DFT results

Ca2ZnAuN (P4/mmm)
functional: PBEsol
density of electronic states g(E) within roughly 0.2 eV on either side of the Fermi level: 0.526 states/eV per atom
polycrystalline shear modulus in the Voigt-Reuss-Hill approximation: 39.20 GPa
aggregate Young's modulus Y (VRH): 99.54 GPa
C11: 128.3 GPa
C12: 26.91 GPa
C13: 49.05 GPa

Ag4Pt2GaSi (P-6m2), on the lattice of Mg4Pt2GaSi
functional: r²SCAN
ab-plane electron-phonon resistivity at 300 K: 23.27 μΩ·cm
c-axis resistivity due to electron-phonon scattering at 300 K: 66.45 μΩ·cm
total EPC strength λ: 1.050
mean free path le of conduction electrons at 300 K: 3.840 nm

PbTiF6 (Fm-3m)
functional: PBEsol
electron effective mass: 4.07 mₑ

PrFe2SiGe (Cmcm)
functional: PBEsol+SOC
density of electronic states g(E) within roughly 0.2 eV on either side of the Fermi level: 1.383 states/eV per atom
highest spin magnetic moment among all atomic sites: 1.782 Bohr magnetons
largest single-atom μ_orb (magnitude): 1.276 Bohr magnetons

InGa3Ge4O14 (R-3m)
functional: r2SCAN+D3(BJ)
average high-frequency dielectric constant: 4.367
long-wavelength index of refraction (isotropic average): 2.090

LiNbO3-type zinc metatitanate, -1.5% uniaxial strain along [0001]
functional: PBEsol
strain-induced change in total energy: 1.431 meV atom⁻¹
σ (uniaxial, tension positive): -2.994 GPa

K3AlGa2O6 (C2/m)
functional: PBEsol
static dielectric constant: 11.3

Bi2STeBr2 (P3m1)
functional: HSE06+D3
softest optical mode frequency at q = 0 (negative if unstable): 15.76 cm-1

Ni2PdPt3Sb6 (R-3)
functional: OFR2
density of electronic states g(E) within roughly 0.4 eV on either side of the Fermi level: 0.518 states/eV per atom
energy relative to the composition-weighted average of NiPtSb2 and PdPtSb2 in their P-3m1 forms: 10.04 meV atom⁻¹

Co8AgPd (C2/m)
functional: HSE06
remark: doubtful: the cell isn't fully relaxed
net magnetization: 1.68 Bohr magnetons per atom

HfTiO4 (Pmn21)
functional: HSE06
remark: doubtful: it includes the strain energy of another functional's geometry
ΔEf: -3.40 eV/atom
lab value: HfTiO4 (orthorhombic alpha-PbO2 type, disordered, Pbcn): formation enthalpy = -3.513 eV/atom (powder, 298 K, oxide-melt solution calorimetry with tabulated oxide enthalpies)

NaH2N (P-421m)
functional: LDA
remark: without LO-TO splitting
maximum zone-center phonon frequency (no LO-TO splitting): 3182 cm-1
lab value: NaH2N (Fddd): highest zone-centre phonon = 3261 cm⁻¹ (powder, 295 K, Raman spectroscopy)

LaLuIr4B4N2 (Cmmm)
functional: HSE06
density of electronic states g(E) within roughly 0.4 eV on either side of the Fermi level: 0.109 states/eV per atom
polycrystalline shear modulus in the Voigt-Reuss-Hill approximation: 104.5 GPa
aggregate Young's modulus Y (VRH): 275.9 GPa
Γ-point frequency of the computational cell's topmost phonon branch: 1157 cm-1
νH: 0.320
polycrystalline P-wave velocity: 5.515 km/s

Cs2SrZnBi2 (P-4m2)
functional: PBEsol
remark: doubtful: the gap is so narrow that the bands may be inverted
hole effective mass mh* harmonically averaged over directions: 0.559 mₑ

HfPt2Au (I4/mmm), -1% biaxial strain in the (001) plane
functional: PBEsol
remark: without LO-TO splitting
maximum zone-center phonon frequency (no LO-TO splitting): 156 cm-1

RhCuTe4 (P2/m), +1.6% uniaxial strain along [100]
functional: SevenNet-l3i5 (machine-learned potential)
volume: 25.3 Å^3/atom